When GaTe0.5Se0.5 (alloy, monoclinic, C2/m) is measured, the band gap is 1.8 eV (nanostructure, photoluminescence).
Q: What does r²SCAN give for Ga2TeSe (R3m)?
A: The calculated minimum vertical band gap is 0.657 eV.

Task: estimate the PW91 result for a (110)-oriented surface of rock-salt MgS (Fm-3m) (t_film = 9.2 Å).
Answer: calculated minimum vertical band gap 1.475 eV

Measurements on WSeS (alloy, P63/mmc) find an optical gap of 1.77 eV (1 layer, micro-photoluminescence peak).
Q: What does HSE06@PBE give for a freestanding sheet of WSeS (C2/m) (3-layer)?
A: The calculated minimum vertical band gap is 1.885 eV.

Task: estimate the r²SCAN result for the (010) surface of Al2AsP (Pmc21) (6.8 Å film).
Answer: calculated minimum vertical band gap 1.977 eV

Q: What does GGA-PBE give for the (010) surface of InGa2AlP4 (Cm) (7.9 Å film)?
A: The calculated minimum vertical band gap is 1.692 eV.

When bulk ZnSe (wurtzite, P63mc) is measured, the band gap is 2.8 eV (300 K, direct).
Task: estimate the r2SCAN+D4 result for a (11-20)-oriented surface of wurtzite ZnSe (P6_3mc) (t_film = 8.1 Å).
Answer: calculated minimum vertical band gap 2.687 eV

Q: What does B3LYP give for a (11-20)-oriented surface of In3P2As (P3m1) (t_film = 8.5 Å)?
A: The calculated minimum vertical band gap is 2.069 eV.

Experimentally, BN (hexagonal (h-BN), P63/mmc) has a smallest direct gap of 6.45 eV (film, doped, 300 K, photocurrent excitation spectroscopy).
Q: What does HSE06@PBE give for a freestanding sheet of BN (P-6m2) (5-layer)?
A: The calculated minimum vertical band gap is 5.868 eV.